Computed values

Within HISS+SOC, AgPtCd2 [P4/mmm] is found to have a computed E_g of 0.0 eV.
Ag4Au3PdSc4 [Imm2] was studied in HSEsol, where its computed E_g equals 0.0 eV.
Al2ScRhS6 [R-3] was studied in DD-PBE0, where its computed E_g equals 1.7 eV.
Ta2O5 (tantala) [Pmmn] (ε_biax = +0.8% in the (100) plane) was studied in HSE, where its computed E_g equals 4.0 eV. Experimentally, unstrained Ta2O5 (phase not stated) has a band gap of 4.2 eV (300 K).
Within HSE, SnPbNa2Cl6 [R3] is found to have a computed E_g of 4.2 eV.
BaAsF [Cmcm] (ε_biax = -1% in the (001) plane) was studied in HSEsol+SOC, where its computed E_g equals 0.0 eV.
Zn5S4Te [I-4] was studied in B3LYP, where its computed E_g equals 3.2 eV.
Within PBE0-1/3, SrCO3 (strontium carbonate) [R3m] (-0.75% [0001] uniaxial strain) is found to have a computed E_g of 7.9 eV.
MoTaN2 [P-6] was studied in r²SCAN+SOC, where its computed E_g equals 0.0 eV.
Within HSE, Co2Si2Ge [P-3m1] is found to have a computed E_g of 0.0 eV.
Within HISS, Ba3LaO4 [C2/m] (-1.5% biaxial strain in the (001) plane) is found to have a computed E_g of 0.0 eV.
Pt2Te [P63/mmc] (+1.5% uniaxial strain along [1-100]) was studied in BEEF-vdW, where its computed E_g equals 0.0 eV.
Te2AsPCl2 [Pm] was studied in HISS+SOC, where its computed E_g equals 1.6 eV.
vanadium dioxide(R) (+1.5% equibiaxial strain in (110), other strain components zero) was studied in HSE (remark: doubtful), where its computed E_g equals 0.2 eV. When unstrained VO2 (phase not stated) is measured, the optical gap is 0.6 eV (semiconducting low-temperature phase, approximate, gradual absorption edge, optical absorption).
Al3InP2As2 [R3m] (ε_biax = -1% in the (0001) plane) was studied in r²SCAN0, where its computed E_g equals 2.7 eV.
MgGePN [I212121] was studied in r²SCAN+D3(BJ), where its computed E_g equals 0.7 eV.
β-diantimony tetroxide was studied in r²SCAN+D3(BJ)-ATM, where its computed E_g equals 2.8 eV. Experimentally, SbO2 (Pna21) has a band gap of 3.26 eV (powder, UV-vis absorption at room temperature).
AlInGe2 [P4/mmm] was studied in optB88-vdW, where its computed E_g equals 0.0 eV.
Within optB88-vdW, CsSiS3 [P-1] (+1.5% axial strain along [100] at fixed cross-section) is found to have a computed E_g of 2.2 eV.
Mg2B2C [C2/m] was studied in HSE (remark: doubtful), where its computed E_g equals 0.0 eV.
Hg2LiNaI6 [Cm] was studied in GGA-PBEsol, where its computed E_g equals 1.4 eV.
SnC (tin carbide) [P42/mnm] was studied in HSE (remark: doubtful: the pseudopotential, basis or grid may have caused an error), where its computed E_g equals 2.6 eV.
L21 SnCuRh2 was studied in DFT-LDA, where its computed E_g equals 0.0 eV.
InCu3 [Pm-3m] (cell parameters taken from Ag3In) was studied in HSEsol, where its computed E_g equals 0.0 eV.